## NiAu3 (C2/m)
r2SCAN meta-GGA results
remark: doubtful: the average over energy may be far from the value at the Fermi level itself, and can even change the other way
density of states within about 0.4 eV of the Fermi energy: 0.697 states/eV per atom

## W2MoS5Se, neutral S vacancy (site 3 of 5) in a sheet, 27-atom cell
DFT (PBE) results
remark: doubtful
ionization potential (IP): 5.65 eV

## tetragonal Ge3 La1 Rh1(100) surface (I4mm, #107), 4.4 Å film
r2SCAN meta-GGA results
γ_surf: 1.07 J/m^2

## aluminum arsenide, film with its surfaces parallel to the (110) planes, about 10 Å thick, with P for the outermost As
HSE06+D3(BJ) results
ionization potential (IP): 5.87 eV

## monoclinic Ge1 S3 Sn1 (P2_1/c, #14), 2D sheet, 1 layer
DFT (PBEsol) results
electron affinity χ: 3.75 eV

## MgGeN2 (P3m1), (11-20) surface, 8.0 Å film
HSE06@PBE results
calculated direct gap Eg,dir: 1.983 eV
lab value: MgGeN2 (Pna21): band gap = 4.28 eV (film, optical transmittance)

## α-molybdenum trioxide, 2D sheet, 2 layers
rev-vdW-DF2 results
cleaving energy: 0.28 J/m^2

## orthorhombic Hf3 O8 Ti1 (Immm, #71)
PBEsol0 results
remark: doubtful: it includes the strain energy of another functional's geometry
formation energy referenced to the P42/mnm phases of TiO2 and HfO2: 21.82 meV/atom

## ZrSeTe (P3m1)
DFT-LDA results
density of states within about 0.2 eV of the Fermi energy: 0.266 states/eV per atom
average Fermi velocity: 4.388 10⁵ m/s

## In4Se3S (C2/m)
r2SCAN+D3(BJ) results
hole eff. mass (directional harmonic avg.): 0.264 m_e

## MgCdO2 (P3m1)
DFT (PBEsol) results
calculated density: 4.993 g/cm^3
mean NN distance: 2.026 Å
Cd–neighbour distance averaged over the 4 closest atoms: 2.173 Å
Mg–neighbour distance averaged over the 4 closest atoms: 2.015 Å

## trigonal C2 Pb1 Si1(11-20) surface (P3m1, #156), 3.4 Å film
DFT (PBE) results
mean NN distance: 1.918 Å
slab thickness between the outermost nuclei: 2.403 Å
shortest interatomic distance d_min: 1.748 Å

## silver, substitutional gold, 3.7% Au
PW91 results
density of states within about 0.4 eV of the Fermi energy: 0.311 states/eV per atom

## rhombohedral chromium(III) chloride (R-3, #148)
DFT-LDA results
largest on-site spin moment: 3.123 μB
lab value: ordered moment = 2.86 μB (single crystal, for Cr, 5.5 K, single-crystal neutron diffraction)

## α-tin monoxide (P4/nmm, #129), neutral oxygen vacancy, under -0.75% of biaxial strain in the (001) plane, 32-atom cell, O-rich
PBE+D3(BJ) results
defect formation energy: 3.82 eV

## tetragonal C2 Ge1 Si1 (P4/mmm, #123)
DFT (PBE) results
density of states within about 0.2 eV of the Fermi energy: 0.339 states/eV per atom
average Fermi velocity: 5.402 10⁵ m/s

## monoclinic Ge1 N8 Si5 (Cc, #9), gallium-for-silicon substitution (site 2 of 5), 1 in 10
PBE+D3(BJ) results
remark: doubtful: the moment doesn't fit the electron count, so bands are partly filled on this k-mesh
M_tot per cell: 0.500 μB
largest on-site spin moment: 0.251 μB

## HfVTe4 (P2/m)
rev-vdW-DF2 results
lattice constant a: 6.564 Å
unit cell dimension b: 3.795 Å
c-axis length: 6.594 Å

## VMoGe4 (P21/m), (100) surface, 18.9 Å film
DFT (PBEsol) results
vacuum work function: 4.76 eV

## tetragonal La2 Sb1(100) surface (I4/mmm, #139), 4.6 Å film
DFT (PBE) results
vacuum work function: 1.74 eV

## monoclinic C1 Ge4 Si3(010) surface (Cm, #8), 5.6 Å film
SCAN results
remark: doubtful: the cells may differ in a second way, such as a distortion that only some of them made, so their differences needn't come from the stated change
vacuum work function: 4.82 eV

## tetragonal rutile vanadium dioxide(100) surface, 9.1 Å film
DFT-LDA results
mean NN distance: 1.821 Å
slab thickness between the outermost nuclei: 8.736 Å
shortest interatomic distance d_min: 1.741 Å

## orthorhombic Nb1 P1 Se1(001) surface (Immm, #71), 6.2 Å film
DFT-LDA results
density of states within about 0.2 eV of the Fermi energy: 0.537 states/eV per atom

## ZnCd2Se2Te (P3m1), Bi substituting for Se (next to 4 Cd), 12.5% Bi
DFT (PBE) results
remark: doubtful: the moment doesn't fit the electron count, so bands are partly filled on this k-mesh
M_tot per cell: 0.760 μB
largest on-site spin moment: 0.215 μB